In5P2As3 in R3m
functional: GFN1-xTB (tight binding)
remark: without LO-TO splitting
highest Γ-point phonon frequency: 342 cm⁻¹

Au3AgSb in P2/m
functional: PET-OMat-S (machine-learned potential)
remark: without LO-TO splitting
highest Γ-point phonon frequency: 144 cm⁻¹

NaCl-type yttrium monobismuthide
functional: PBEsol
remark: without LO-TO splitting
highest Γ-point phonon frequency: 147 cm⁻¹

CsPbCl3 (caesium lead chloride) in R3m, -0.5% biaxial strain parallel to (0001)
functional: PBEsol
remark: without LO-TO splitting
highest Γ-point phonon frequency: 141 cm⁻¹

Fe3Co2Pd2 in R3m
functional: SevenNet-0 (machine-learned potential)
remark: without LO-TO splitting
highest Γ-point phonon frequency: 313 cm⁻¹

TaVO4 in Cmmm, on the lattice of TaWO4
functional: PBE
remark: without LO-TO splitting
highest Γ-point phonon frequency: 587 cm⁻¹

CdHgTe2 in P3m1, under an applied pressure of 4 GPa
functional: Stillinger-Weber (force field)
remark: without LO-TO splitting
highest Γ-point phonon frequency: 213 cm⁻¹

Si2SSe3 in C2
functional: PET-OMat-S (machine-learned potential)
remark: without LO-TO splitting
highest Γ-point phonon frequency: 500 cm⁻¹

GaAlSb2 in Cm
functional: PET-MAD-S 1.6 (machine-learned potential)
remark: without LO-TO splitting
highest Γ-point phonon frequency: 327 cm⁻¹

KScHf2O6 in Amm2
functional: MACE-MPA-0 (machine-learned potential)
remark: without LO-TO splitting
highest Γ-point phonon frequency: 782 cm⁻¹

NbV in Cmmm
functional: PBEsol
remark: without LO-TO splitting
highest Γ-point phonon frequency: 228 cm⁻¹

Co2NiSi6 in P-3m1, -1.2% biaxial strain parallel to (0001)
functional: PBEsol
remark: without LO-TO splitting
highest Γ-point phonon frequency: 411 cm⁻¹

CdZnSeTe in P3m1, +1.6% uniaxial strain parallel to [11-20]
functional: SevenNet-0 (machine-learned potential)
remark: without LO-TO splitting
highest Γ-point phonon frequency: 178 cm⁻¹

Li3Bi (trilithium bismuthide) in P63/mmc, ε = +2.4% along [11-20], all other strain components zero
functional: PBEsol
remark: without LO-TO splitting
highest Γ-point phonon frequency: 404 cm⁻¹

PtNi3GeSi3 in Pm
functional: SevenNet-l3i5 (machine-learned potential)
remark: without LO-TO splitting
highest Γ-point phonon frequency: 387 cm⁻¹

ilmenite-type zinc metatitanate in R-3
functional: PBEsol
remark: without LO-TO splitting
highest Γ-point phonon frequency: 685 cm⁻¹

Hg3STe2 in P3m1, -0.75% uniaxial strain parallel to [0001]
functional: PBEsol
remark: without LO-TO splitting
highest Γ-point phonon frequency: 234 cm⁻¹

InTe (indium(II) telluride) in Fm-3m, under an applied pressure of 4 GPa
functional: PBEsol
remark: without LO-TO splitting
highest Γ-point phonon frequency: 110 cm⁻¹

beta-trisilicon tetranitride, -2.4% biaxial strain parallel to (10-10)
functional: PBEsol
remark: without LO-TO splitting
highest Γ-point phonon frequency: 1081 cm⁻¹
measured: unstrained Si3N4 (P63/m): highest zone-centre phonon 1047 cm⁻¹ (Raman)

InTaCl8 in P2
functional: PBE+D3(BJ)
remark: without LO-TO splitting
highest Γ-point phonon frequency: 401 cm⁻¹

RbOH (rubidium hydroxide) in Cmcm, +2% biaxial strain parallel to (001)
functional: r2SCAN
remark: without LO-TO splitting
highest Γ-point phonon frequency: 3782 cm⁻¹

NbP (niobium monophosphide) in P-6m2, at the lattice parameters of MoP
functional: SevenNet-0 (machine-learned potential)
remark: without LO-TO splitting
highest Γ-point phonon frequency: 375 cm⁻¹
measured: unstrained NbP (non-centrosymmetric body-centred tetragonal (NbAs type), I41md): highest zone-centre phonon 389.2 cm⁻¹ (single crystal, 300 K, polarized micro-Raman)

WC-type MoN in P-6m2, -3% biaxial strain in the (10-10) plane
functional: r2SCAN
remark: without LO-TO splitting
highest Γ-point phonon frequency: 555 cm⁻¹

Cd2AsCl in P3m1, -1.2% biaxial strain parallel to (0001)
functional: PET-OMAD-S+D3(BJ) (machine-learned potential)
remark: without LO-TO splitting
highest Γ-point phonon frequency: 239 cm⁻¹

Cs2BrI in P4/mmm, -1.5% biaxial strain in the (001) plane, other dimensions held
functional: PBE
remark: without LO-TO splitting
highest Γ-point phonon frequency: 76 cm⁻¹

Ti2Ru2AsP in P-6
functional: MACE-MPA-0 (machine-learned potential)
remark: without LO-TO splitting
highest Γ-point phonon frequency: 361 cm⁻¹

InGaAs2 in P3m1
functional: PET-MAD-S 1.6 (machine-learned potential)
remark: without LO-TO splitting
highest Γ-point phonon frequency: 242 cm⁻¹

B3NP2 in Imm2
functional: PBEsol
remark: without LO-TO splitting
highest Γ-point phonon frequency: 973 cm⁻¹

Ga3PAs2 in P3m1, +0.75% biaxial strain parallel to (0001)
functional: PBE
remark: without LO-TO splitting
highest Γ-point phonon frequency: 340 cm⁻¹

MoSi2-type Hf2Cu, +2.4% uniaxial strain parallel to [001]
functional: PET-MAD-S 1.6 (machine-learned potential)
remark: without LO-TO splitting
highest Γ-point phonon frequency: 154 cm⁻¹

B2NP in R3m
functional: PET-OMAD-S (machine-learned potential)
remark: without LO-TO splitting
highest Γ-point phonon frequency: 995 cm⁻¹

hexagonal zinc(II) sulfide, +1.6% uniaxial strain parallel to [11-20]
functional: PET-OMAD-S (machine-learned potential)
remark: without LO-TO splitting
highest Γ-point phonon frequency: 336 cm⁻¹
measured: unstrained ZnS (F-43m): highest zone-centre phonon 276.9 cm⁻¹ (inelastic neutron scattering at room temperature)